{"compound": "RuPtGa₂", "space_group": "#123", "method": "PBEsol", "N(EF) [states/eV per atom]": 0.255, "average band velocity magnitude at EF [10⁵ m/s]": 7.542}
{"compound": "Hf3Co3Ge2Si", "space_group": "P-62m", "method": "PBE", "remark": "doubtful", "total magnetic moment per atom [μB/atom]": 0.06}
{"compound": "Ge3SeTe2", "space_group": "P-3m1", "method": "PBEsol", "calculated minimum direct band gap [eV]": 0.188}
{"compound": "NaCrWS₄", "space_group": "#10", "method": "MACE-MPA-0 (machine-learned potential)", "compression modulus [GPa]": 45}
{"compound": "tin dioxide", "space_group": "#154", "method": "LDA", "remark": "doubtful", "orientationally averaged effective hole mass (harmonic average) [mₑ]": 0.985}
{"compound": "In6Ga2Se5S3", "space_group": "Pm", "system": "-1.6% biaxial strain in the (001) plane", "method": "PBE+D3(BJ)", "longest In bond length in the first coordination shell [angstrom]": 2.772, "relative change in the (001) interplanar spacing [%]": 0.993}
{"compound": "ordered In₀.₈Ga₀.₂Sb", "space_group": "#8", "system": "+1.2% isotropic strain within the (001) plane", "method": "PBE", "longest In bond length in the first coordination shell [angstrom]": 2.899, "relative change in the (001) interplanar spacing [%]": -1.011}
{"compound": "BaPd₂Sb₂", "space_group": "#123", "method": "r2SCAN", "atomic volume [Å^3/atom]": 25.9}
{"compound": "ordered Sn₀.₅Ge₀.₅", "space_group": "#51", "system": "uniaxial [100] strain of +1.6%", "method": "GFN1-xTB (tight binding)", "E_strain [meV per atom]": 1.127, "σ_uniaxial (tensile > 0) [GPa]": 0.567}
{"compound": "hexagonal sodium phosphide", "method": "HSE06", "calculated minimum direct band gap [eV]": 1.110}
{"compound": "InAuS₃", "space_group": "#9", "method": "PBEsol", "minimum first-shell distance around S [angstrom]": 2.345, "longest S bond length in the first coordination shell [angstrom]": 2.634}
{"compound": "Ru2PtNi", "space_group": "P3m1", "system": "-0.5% biaxial strain in the (0001) plane", "method": "r2SCAN", "relative change in the (0001) interplanar spacing [%]": 0.416}
{"compound": "RuNiCo₃", "space_group": "#107", "method": "PBE", "calculated band gap [eV]": 0.00}
{"compound": "LuBiTa₂Se₈", "space_group": "#8", "method": "PBE", "orientationally averaged effective hole mass (harmonic average) [mₑ]": 0.885}
{"compound": "arsenic triselenide", "system": "two-dimensional structure, uniaxial Δa/a0 = -0.8%, with a the shortest lattice vector", "method": "PBEsol", "E_strain [meV per atom]": 0.111, "in-plane uniaxial stress (+ tensile, − compressive) [N/m]": -0.093}
{"compound": "TlGaAlP₃", "space_group": "#44", "method": "rSCAN", "calculated band gap [eV]": 1.30}
{"compound": "HfVRe", "space_group": "#74", "method": "PET-MAD-S 1.6 (machine-learned potential)", "atomic volume [Å^3/atom]": 16.5}
{"compound": "TiYAl2O6", "space_group": "I-42m", "method": "PBE", "total magnetic moment per atom [μB/atom]": 0.10}
{"compound": "ordered ZnS₀.₅Se₀.₅", "space_group": "#115", "system": "+3% isotropic strain within the (100) plane", "method": "PBEsol", "remark": "doubtful", "static dielectric constant ε0": 10.4}
{"compound": "CdGa₂Bi₂", "space_group": "#65", "method": "PBE", "remark": "doubtful: it includes the strain energy of another functional's geometry", "formation energy per atom [eV/atom]": 0.18}
{"compound": "wurtzite germanium carbide", "method": "LDA", "remark": "doubtful: it includes the strain energy of another functional's geometry", "formation energy per atom [eV/atom]": 0.44}
{"compound": "B4N3P", "space_group": "P-6m2", "method": "LDA", "elastic stiffness c13 [GPa]": -0.39, "elastic stiffness c33 [GPa]": 29.83, "elastic stiffness c44 [GPa]": 5.54}
{"compound": "TaSiGe₂", "space_group": "#160", "method": "PET-MAD-S 1.6 (machine-learned potential)", "remark": "without LO-TO splitting", "highest-frequency Γ mode without LO–TO splitting [1/cm]": 357}
{"compound": "Bi₂SbTe₃", "space_group": "#164", "system": "-1.6% isotropic strain within the (0001) plane", "method": "r²SCAN+rVV10", "calculated band gap [eV]": 0.00}
{"compound": "hcp cobalt", "system": "-1.6% isotropic strain within the (0001) plane", "method": "PBEsol", "calculated band gap [eV]": 0.00, "experiment": "unstrained Co (P63/mmc): band gap 0 eV (a metal, no gap)"}
{"compound": "ScInAl4N6", "space_group": "Cm", "method": "revPBE", "remark": "doubtful", "orientationally averaged effective hole mass (harmonic average) [mₑ]": 1.681}
{"compound": "KLuAg8Sb4", "space_group": "C2/m", "system": "at 3 GPa", "method": "r2SCAN", "near-Fermi-level density of states (DOS, window half-width ≈ 0.4 eV) [states/eV per atom]": 0.166}
{"compound": "SrPbZr2O6", "space_group": "Pmm2", "system": "at 2.5 GPa", "method": "PBE", "unit-cell edge length a [angstrom]": 4.138, "unit-cell parameter b [angstrom]": 8.306, "c lattice constant [angstrom]": 4.230, "mass per unit volume [g/cm3]": 6.547, "avg. NN distance rNN [angstrom]": 2.158, "minimum first-shell distance around Sr [angstrom]": 2.705}
{"compound": "barium calcium tungstate", "space_group": "#87", "system": "+2.4% biaxial strain in (110), no Poisson relaxation", "method": "PBEsol", "E_strain [meV per atom]": 13.95, "average in-plane stress (σxx + σyy)/2 (tensile > 0) [GPa]": 6.319}
{"compound": "HT-clinoenstatite magnesium metasilicate", "method": "PBEsol", "E − E(C2/m) [meV per atom]": -184.8}
{"compound": "ordered Si₀.₂₅Ge₀.₇₅", "space_group": "#156", "method": "LDA", "atomic volume [Å^3/atom]": 21.2}
{"compound": "GaAl6As5Sb2", "space_group": "R3m", "system": "+0.8% biaxial strain in the (0001) plane", "method": "PBEsol", "unit-cell edge length a [angstrom]": 4.147, "c lattice constant [angstrom]": 70.31, "mass per unit volume [g/cm3]": 4.043, "avg. NN distance rNN [angstrom]": 2.490, "minimum first-shell distance around Al [angstrom]": 2.462, "longest Al bond length in the first coordination shell [angstrom]": 2.658}